{"compound": "HfZr3O8", "space_group": "I-42m", "system": "neutral Li interstitial, 24-atom cell", "method": "r2SCAN", "net spin magnetisation per cell [μB]": 1, "maximum local spin moment [μB]": 0.148, "50th-percentile optical transition energy [eV]": 2.336}
{"compound": "lanthanum antimonide (LaSb)", "system": "(110) film, ~15 Å thick", "method": "HSE06", "remark": "doubtful", "DOS within ~0.2 eV of EF [states/eV per atom]": 0.328}
{"compound": "rock-salt CdS", "space_group": "Fm-3m", "system": "V substituting for Cd, 6.25% V", "method": "HSE06", "theoretical occupied-unoccupied gap [eV]": 0.780, "net spin magnetisation per cell [μB]": 3, "maximum local spin moment [μB]": 2.693}
{"compound": "Nb5W2", "space_group": "I4/mmm", "method": "r2SCAN+SOC", "DOS within ~0.2 eV of EF [states/eV per atom]": 0.947}
{"compound": "Si2Sn3", "space_group": "Cm", "system": "neutral tin vacancy (site 5 of 6), 30-atom supercell, Si-rich conditions", "method": "BLYP", "remark": "doubtful: it includes the strain energy of another functional's geometry", "formation energy [eV]": -0.04}
{"compound": "AuSb2Sn(110) surface", "space_group": "I-42d", "system": "9.0-Å-thick slab", "method": "HISS", "theoretical smallest valence-to-conduction band gap at the same k-point [eV]": 0.194}
{"compound": "Mo3Se6Te2W", "space_group": "Pmm2", "system": "bromine dopant on a tellurium site, 1 of 4 replaced", "method": "r2SCAN+D3(BJ)", "length of lattice vector a [Å]": 3.341, "b-axis length [Å]": 13.27, "unit-cell edge length c [Å]": 5.795, "average bond length at the dopant site (3 nearest neighbors) [Å]": 2.616, "change in average atomic volume [%]": -1.628}
{"compound": "CoHf2V3", "space_group": "R-3m", "system": "neutral nitrogen interstitial, 24-atom host supercell, chemical potentials taken from the elemental phases", "method": "r2SCAN", "formation energy [eV]": -1.26}
{"compound": "ZrTi4VN6", "space_group": "P1", "system": "neutral V-on-Ti antisite (site 4 of 4), 36-atom cell", "method": "PBEsol", "DOS within ~0.4 eV of EF [states/eV per atom]": 0.439}
{"compound": "Y2MnGa3", "space_group": "P63/mmc", "method": "optB88-vdW", "DOS within ~0.4 eV of EF [states/eV per atom]": 0.752, "near-EF spin polarization [%]": -13.02, "maximum local spin moment [μB]": 3.213}
{"compound": "NbRu2Zr(110) surface", "space_group": "Fm-3m", "system": "4.5-Å-thick slab", "method": "vdW-DF-C09", "theoretical energy gap [eV]": 0.00}
{"compound": "CdSnS2", "space_group": "P4/mmm", "system": "neutral H interstitial, 32-atom cell", "method": "r2SCAN+D3(BJ)", "greatest distance moved by any host atom [Å]": 0.734}
{"compound": "Cl6CsInZn(11-20) surface", "space_group": "P312", "system": "6.5-Å-thick slab", "method": "HSE06", "theoretical energy gap [eV]": 5.03}
{"compound": "As3Ir4S4Sb", "space_group": "R3", "method": "r2SCAN", "theoretical energy gap [eV]": 1.73}
{"compound": "S2Se8Sn4Zr", "space_group": "Cm", "method": "r2SCAN+D3(BJ)", "enthalpy of formation [eV/atom]": -0.67}
{"compound": "cubic ReO3", "space_group": "Pm-3m", "system": "P substituting for O, 1 in 24", "method": "HSE06", "remark": "doubtful", "energy of substitution [eV]": 4.88}
{"compound": "Ti5Ru6Al", "space_group": "Immm", "method": "PBEsol", "theoretical energy gap [eV]": 0.00}
{"compound": "Ag3Al8Y3", "space_group": "C2/m", "method": "r2SCAN", "DOS within ~0.4 eV of EF [states/eV per atom]": 0.329}
{"compound": "NaSr4Ta3O12", "space_group": "Im-3m", "method": "MACE-MPA-0 (machine-learned potential)", "G_VRH [GPa]": 75.52, "polycrystalline Young's modulus (Hill) [GPa]": 189.6, "stiffness matrix element C11 [GPa]": 257.7, "stiffness matrix element C12 [GPa]": 64.58, "stiffness matrix element C44 [GPa]": 64.04, "max. Γ phonon freq. (computed cell) [cm⁻¹]": 825.3}
{"compound": "N3Ti2Zr2", "space_group": "C2/m", "method": "PBEsol", "mean atomic volume [Å3/atom]": 12.1}
{"compound": "titanium trisulfide (TiS3)", "space_group": "P2_1/m", "system": "iron dopant on a titanium site, 1 of 8 replaced", "method": "DD-RSH-CAM", "theoretical widest DOS gap near the Fermi level EF [eV]": 1.407, "theoretical occupied-unoccupied gap [eV]": 1.407, "experiment": "undoped TiS3 (P21/m): band gap = 1.07 eV (optical absorption)"}
{"compound": "AsSc2Se", "space_group": "R-3m", "method": "PBEsol", "remark": "without LO-TO splitting", "top zone-centre optical mode [cm⁻¹]": 263}
{"compound": "BaGe2Mn2(101) surface", "space_group": "I4/mmm", "system": "3.8-Å-thick slab", "method": "PBEsol", "average distance from each atom to its closest neighbor [Å]": 2.552, "separation of the film's two opposite outermost atomic planes [Å]": 2.832, "min. internuclear distance [Å]": 2.358}
{"compound": "IrPd3Pt4(100) surface", "space_group": "I4/mmm", "system": "7.8-Å-thick slab", "method": "r2SCAN", "work function [eV]": 5.41}